Computed values

Hf<sub>3</sub>Ge<sub>3</sub>N<sub>8</sub> (space group #5) by r2SCAN => mean electron mass 0.70 m_e
Sc<sub>2</sub>GaY<sub>3</sub>N<sub>6</sub> (space group #8) by PET-MAD-S 1.6+D3(BJ) (machine-learned potential) => energy of formation -1.76 eV/atom
GaAl<sub>6</sub>BN<sub>8</sub> (space group #111) by PET-OMAD-S (machine-learned potential) (remark: without LO-TO splitting) => top optical phonon 869 cm-1
Pd<sub>2</sub>Ni<sub>2</sub>GeSi<sub>3</sub> (space group #6) by PBE => energy of formation -0.46 eV/atom
PtTa<sub>4</sub>C<sub>4</sub>Sn (space group #156), external pressure of 1.5 GPa by PBEsol => computed band gap 0.00 eV
Sc3InN4 (space group P21/m) by PET-OMat-S (machine-learned potential) => volume 11.9 Å³/atom
ZrV<sub>4</sub>N<sub>5</sub> (space group #71), +2.4% uniaxial deformation along [100] by r2SCAN => lattice constant a 3.061 Å, lattice constant b 4.204 Å, lattice constant c 14.82 Å, density 6.353 g/cm³, mean distance to the nearest neighbour 2.052 Å, shortest distance from N to its first shell of neighbours 2.022 Å
MgTiO3 (space group P4mm) by SevenNet-l3i5 (machine-learned potential) (remark: without LO-TO splitting) => top optical phonon 822 cm-1; vs experiment: MgTiO3 (R-3): highest zone-centre phonon = 714 cm⁻¹ (powder, 293 K, Raman spectroscopy)
Zr<sub>3</sub>Ge<sub>3</sub>N<sub>8</sub> (space group #146), (0001) in-plane biaxial strain of +2% by PET-MAD-S 1.6 (machine-learned potential) => volume 13.0 Å³/atom
Y2O3 (space group R-3c), +1.5% biaxial strain in the (0001) plane by PBE => static permittivity 18.1; vs experiment: unstrained Y2O3 (cubic, Ia-3): static permittivity = 15
MgZnSnO<sub>4</sub> (space group #74), (001) in-plane biaxial strain of +1% by PBEsol => energy relative to the unstrained cell 1.158 meV/atom, mean in-plane stress, positive in tension 1.693 GPa
Ga2AsSb (space group Pmm2) by LDA => computed band gap 0.00 eV; vs experiment: GaAs0.5Sb0.5 (alloy, F-43m): band gap = 0.81 eV
L12 scandium trialuminide (space group #221), external pressure of 4 GPa by PBE => volume 16.6 Å³/atom
Pd<sub>3</sub>Ni<sub>4</sub> (space group #166), ferromagnetic order by WC => density of states within about 0.4 eV of the Fermi level 1.463 states/eV per atom, spin polarisation near the Fermi level -56.89 %, largest spin moment on one atom 0.797 μB
Zn2HfTiO6 (space group C2/m) by RPBE+U (remark: doubtful) => hole mass (harmonic mean over directions) 1.982 m_e
defect chalcopyrite HgGa2S4 (space group I-4), +1% uniaxial strain along [001] by PBE => hole mass (harmonic mean over directions) 0.430 m_e, energy relative to the unstrained cell 0.211 meV/atom, uniaxial stress, positive in tension 0.322 GPa
titanium(IV) selenide (TiSe<sub>2</sub>) (space group #164), keeping the TiS<sub>2</sub> lattice by optB88-vdW => density of states within about 0.2 eV of the Fermi level 0.314 states/eV per atom, mean Fermi velocity 4.582 10⁵ m/s
KBiGe<sub>2</sub>O<sub>6</sub> (space group #121) by r2SCAN => mean electron mass 0.42 m_e
L12 Fe3Pt (space group Pm-3m), +2.4% biaxial strain in the (001) plane by WC => net moment 2.13 μB/atom; vs experiment: unstrained Fe0.75Pt0.25 (Pm-3m): saturation moment per atom = 2.15 μB
TaNbRu<sub>2</sub> (space group #123), (001) in-plane biaxial strain of +1.5% by PBEsol => lattice constant a 3.076 Å, lattice constant c 6.655 Å, density 12.55 g/cm³, mean distance to the nearest neighbour 2.706 Å, shortest distance from Ta to its first shell of neighbours 2.673 Å, longest distance from Ta to its first shell of neighbours 2.673 Å
SnGeO<sub>4</sub> (space group #65) by PBEsol => volume 10.8 Å³/atom
monoclinic Li<sub>2</sub>MnO<sub>3</sub> by LDA => lattice constant a 4.833 Å, lattice constant b 8.356 Å, lattice constant c 4.905 Å, density 4.154 g/cm³, mean distance to the nearest neighbour 1.914 Å, β of the conventional cell 109.4 °; vs experiment: a = 4.928, b = 8.527, c = 5.022 Å (monoclinic layered, honeycomb ordered, synchrotron powder diffraction, on the paper's own axes), density = 3.9 g/cm³ (monoclinic)
HfNb<sub>2</sub>CN<sub>2</sub> (space group #156), (11-20) in-plane biaxial strain of -1% by PBEsol => volume 10.8 Å³/atom
Ta<sub>2</sub>Nb<sub>4</sub>C<sub>3</sub> (space group #164), +0.75% uniaxial deformation along [1-100] by PBE => energy relative to the unstrained cell 0.842 meV/atom, uniaxial stress, positive in tension 2.452 GPa
BST 50/50 (BaSrTi<sub>2</sub>O<sub>6</sub>) (space group #123), +2.4% biaxial strain in (100), no Poisson relaxation by PBEsol (remark: without LO-TO splitting) => top optical phonon 641 cm-1
MoReSe<sub>3</sub>Te (space group #156), external pressure of 1.5 GPa by rev-vdW-DF2 => lattice constant a 3.378 Å, lattice constant c 12.75 Å, density 8.523 g/cm³, mean distance to the nearest neighbour 2.562 Å, shortest distance from Se to its first shell of neighbours 2.524 Å, longest distance from Se to its first shell of neighbours 2.542 Å
Cs<sub>2</sub>LiLuCl<sub>6</sub> (space group #225) by r2SCAN => volume 28.2 Å³/atom
Co<sub>4</sub>B<sub>3</sub> (space group #15), external pressure of 7.5 GPa by PBEsol => longest distance from Co to its first shell of neighbours 2.226 Å, change in volume -2.464 %
α-gallium sesquioxide (space group #167) by PBE => computed band gap 2.34 eV; vs experiment: band gap = 5.1 eV (α, corundum)
Ti3CN2 (space group C2/m) by optB88-vdW => energy of formation -1.72 eV/atom
WMoS<sub>4</sub> (space group #187), (0001) in-plane biaxial strain of -3% by B3PW91 => computed smallest direct gap 3.041 eV; vs experiment: unstrained WMoS4 (alloy, P63/mmc): smallest direct gap = 1.92 eV (80 K, reflectance)
KBa4Fe10As10 (space group I4/m) by PBE => volume 20.2 Å³/atom